First-principles data

compound	space group	case	method	remark	computed band gap [eV]	experiment
RhCu3	Pmm2, #25	-	HISS	-	0.00	-
Ti2NbMo3N6	R3, #146	-	HSE06	-	0.00	-
nickel tungstate	P2/c, #13	ε_biax = +0.75% in the (010) plane	r2SCAN+rVV10	not the ground state	1.66	unstrained NiWO4 (monoclinic wolframite, P2/c): band gap 3.0 eV (powder, 300 K, optical absorption)
TlRbBi2S4	C2, #5	-	HSE06	-	1.74	-